First-principles data

[SCAN] Ag2BiCl6Li in R3, no. 146: volume = 24 Å³ per atom
[r2SCAN meta-GGA] CrMo2N5W2 in P3m1, no. 156, external pressure of 5 GPa: volume = 10 Å³ per atom
[DFT (PBEsol)] ZnPo in P63mc, +2% biaxial strain in the (0001) plane: volume = 32 Å³ per atom [measured: unstrained ZnPo (F-43m): volume = 31.39 Å³/atom (diffraction)]
[HSE06+D3] AlIn3Se4 in P1: volume = 29 Å³ per atom
[r2SCAN+D3(BJ)] S2Se2Sn2Te2Ti in C2/m, no. 12, ε_biax = -2% in the (100) plane: volume = 26 Å³ per atom
[DFT (PBEsol)] NiPW in P-62m, no. 189: volume = 12 Å³ per atom
[HSE06 hybrid DFT] CsO4Rb2Re in I-4, no. 82: volume = 23 Å³ per atom
[SCAN+rVV10] TiAlRu in Pmma: volume = 15 Å³ per atom
[DFT (PBEsol)] ordered K0.5Na0.5AlGe in P4mm, no. 99, external pressure of 6 GPa: volume = 20 Å³ per atom
[r2SCAN meta-GGA] MnIr2Ga in Fm-3m: volume = 14 Å³ per atom
[DFT (PBEsol)] Ca3SnF2 in Cmcm: volume = 22 Å³ per atom
[optB88-vdW] CrRu4V5 in P4/mmm, no. 123: volume = 13 Å³ per atom
[PET-MAD-S 1.6 (machine-learned potential)] As3BiSe6 in P21/m, no. 11: volume = 27 Å³ per atom
[PET-MAD-S 1.6 (machine-learned potential)] Ca3Cu2O5 in Immm: volume = 12 Å³ per atom
[DFT (PBEsol)] MnAgTl2Te4 in I-42m: volume = 34 Å³ per atom
[r2SCAN+SOC] ordered Cu4Sn0.5Ge0.5 in P422, no. 89, uniaxially strained by -0.5% along [110]: volume = 14 Å³ per atom
[SCAN+rVV10] Ga2Se4Te in I4/m, no. 87: volume = 26 Å³ per atom
[PET-OMat-S (machine-learned potential)] IrPSi in Pmn21, no. 31, ε_biax = -0.75% in the (010) plane: volume = 15 Å³ per atom
[PBE+U] F6FePdSr in P-31c, no. 163: volume = 16 Å³ per atom
[N12] Pb2Se5SnZn2 in I4mm, no. 107: volume = 25 Å³ per atom
[DFT (PBEsol)] Ga2TeSe in Ima2, +1.5% biaxial strain in the (001) plane: volume = 25 Å³ per atom
[r2SCAN meta-GGA] cubic perovskite O3PbZr: volume = 14 Å³ per atom [measured: O3PbZr (Pbam): volume = 14.27 Å³/atom (100 K, diffraction)]
[DFT (PBEsol)] Cu5Pb in C2/m, no. 12: volume = 14 Å³ per atom
[DFT (PBEsol)] F2GaH4Lu in I4/mmm, no. 139: volume = 14 Å³ per atom